Formula; Symmetry; System; experiment; Theory; Remark; Volume [Å³/atom]
AsSe2S3F; P1; -; -; BEEF-vdW; doubtful: it relaxed to a cell whose proportions differ from the given one's by over 8%; 29.3
Zr2N; #141; +3% biaxial strain parallel to (001); -; mBEEF; -; 16.8
Ag2SnGeBr6; #146; -; -; r²SCAN+SOC; -; 32.5
CuPt3; #123; -; -; MACE-MPA-0 (machine-learned potential); -; 14.8
ScInO3; Pna21; -; -; MACE-MPA-0+D3(BJ) (machine-learned potential); -; 12.0
wurtzite cadmium telluride; #186; -; CdTe (F-43m): volume 34.01 Å³/atom (diffraction); TM; -; 34.4
tetragonal rutile stannic oxide; -; +0.8% uniaxial strain parallel to [110]; unstrained SnO2 (P42/mnm): volume 11.92 Å³/atom (diffraction); rigid-ion Morse (force field); -; 12.0
nickel germanide; #129; -1.5% biaxial strain parallel to (110); unstrained NiGe (Pnma): volume 13.40 Å³/atom (diffraction); SCAN+rVV10; -; 12.4
KCuS; #187; -; -; DFT-LDA; -; 20.0
Ga5Al3Sb8; #156; -; -; r2SCAN meta-GGA; -; 29.1
AgMg2AlTe4; #121; pressure: 1.5 GPa; -; OFR2; -; 30.4
TeSe2; #5; -0.75% biaxial strain parallel to (010); -; r²SCAN+D3(BJ); -; 28.7
GaB2N2P; #119; pressure: 6 GPa; -; PET-OMat-S (machine-learned potential); -; 9.5
CsLiMnTe2; #119; +0.8% biaxial strain parallel to (001); -; MS-B86bl; not the ground state; 35.2
InAgAs2; #10; -; -; HSE06 hybrid DFT; doubtful: it relaxed to a cell whose proportions differ from the given one's by over 8%; 22.6
CaRu2O6; #162; -; -; DFT (PBEsol); -; 12.4
AgAl2Te3I; #8; -; -; OFR2; -; 32.5
TaRh2B4; #71; +0.75% uniaxial strain parallel to [001]; -; HISS; -; 9.3
KSe; Immm; -; -; DFT (PBEsol); -; 35.2
MgZrMn4; #216; -; -; r2SCAN meta-GGA; -; 13.4
RhAgTe4; #10; -; -; r2SCAN meta-GGA; -; 27.1
HgZn4STe4; #160; -0.5% uniaxial strain parallel to [1-100]; -; r²SCAN+D3(BJ); -; 27.4
AuGeSb; P3m1; -; -; PET-OMat-S (machine-learned potential); doubtful: it relaxed to a cell whose proportions differ from the given one's by over 8%; 22.7
RbMgSbI6; #149; pressure: 8 GPa; -; r2SCAN meta-GGA; -; 34.2